DFT results

| crystal | symmetry | theory | V/N [A^3/atom] | experiment |
|---|---|---|---|---|
| WN<sub>2</sub> | P-6m2, No. 187 | r2SCAN meta-GGA | 10 | WN2 (R-3m): volume = 13.18 Å³/atom (diffraction) |